First-principles data

rhombohedral NaTbS2 (R-3m); r2SCAN; maximum local spin moment 5.942 Bohr magnetons
CaCuO2 (P4/mmm), Ru substituting for Cu, 1 in 8; r2SCAN (remark: doubtful: differences from other cells or methods may come from unequal k-meshes, smearings or other settings); maximum local spin moment 1.802 Bohr magnetons
ZnMoO4 (P2/c), As substituting for Zn, 1 in 4; BEEF-vdW (remark: doubtful: differences from other cells or methods may come from unequal k-meshes, smearings or other settings); maximum local spin moment 0.689 Bohr magnetons
Li2OsCl6 (R-3), Ni substituting for Li, 1 in 8; r2SCAN+rVV10 (remark: doubtful); maximum local spin moment 1.584 Bohr magnetons
rhombohedral Zr6CrN7 (R-3m), neutral point defect V_Zr (site 2 of 3), 42-atom supercell; HSE12s; maximum local spin moment 2.614 Bohr magnetons
orthorhombic K2CrOF5 (Cmcm); r2SCAN; maximum local spin moment 0.940 Bohr magnetons
tetragonal U2N2Te (I4/mmm), (101) facet, 3.7 Å thin film; HSEsol; maximum local spin moment 1.522 Bohr magnetons
AgCuF3 (Pnma), (001) surface, 11.0 Å film; r2SCAN; maximum local spin moment 0.784 Bohr magnetons
tetragonal iron digermanide (I4/mcm), (100) facet, 5.8 Å thin film; PBEsol; maximum local spin moment 1.177 Bohr magnetons
trigonal LiSrCuF6 (P312); v2-sregTM; maximum local spin moment 1.156 Bohr magnetons
FeVO4 (Imma); r2SCAN; maximum local spin moment 3.969 Bohr magnetons [observed: FeVO4 (P-1): ordered moment 4.51 μB (for Fe, the largest of three sites, along the ellipse's major axis, at 2 K, by neutron diffraction)]
hexagonal CsNiI3 (P63/mmc), (10-10) facet, 20.5 Å thin film; HSE06 (remark: not the ground state); maximum local spin moment 1.565 Bohr magnetons
trigonal InCdTiCl6 (P312), (11-20) facet, 13.2 Å thin film; PBEsol; maximum local spin moment 0.848 Bohr magnetons
MnPtS2O8 (C2/m); r2SCAN; maximum local spin moment 4.616 Bohr magnetons
Mg15PTe16 (R3m); r2SCAN; maximum local spin moment 0.485 Bohr magnetons
rhombohedral potassium hexafluoroosmate(V) (R-3), (11-20) facet, 11.3 Å thin film; optPBE-vdW; maximum local spin moment 2.195 Bohr magnetons
rhombohedral LiLa2FeO6 (R-3); PBEsol+U (remark: not the ground state); maximum local spin moment 2.653 Bohr magnetons
MnSe (P63mc), (10-10) surface, 3.6 Å film; r2SCAN+SOC (remark: not the ground state); maximum local spin moment 4.497 Bohr magnetons; maximum on-site orbital magnetic moment (absolute value) 0.008 Bohr magnetons
Cu2NiZnTe4 (I-42m), Cr substituting for Cu, 1 in 8; HSE06; maximum local spin moment 3.708 Bohr magnetons
Rh2O3(II)-type aluminum(III) oxide, point defect Zr_Al, substituted fraction x = 1/16; r2SCAN (remark: doubtful: differences from other cells or methods may come from unequal k-meshes, smearings or other settings); maximum local spin moment 0.477 Bohr magnetons
tetragonal strontium cobalt tungstate; r2SCAN+rVV10 (remark: not the ground state); maximum local spin moment 2.626 Bohr magnetons [observed: Sr2CoWO6 (P21/c): ordered moment 2.35 μB (powder, for Co, 4 K, neutron diffraction)]
trigonal Ti2MnF9 (P-3m1); r2SCAN; maximum local spin moment 4.390 Bohr magnetons
triclinic HMnCl3 (P-1), two-dimensional (2D) nanosheet, 1 ML; HISS (remark: not the ground state); maximum local spin moment 4.621 Bohr magnetons
NaMnSi2O6 pyroxene, (001) facet, 10.4 Å thin film; PBEsol; maximum local spin moment 3.382 Bohr magnetons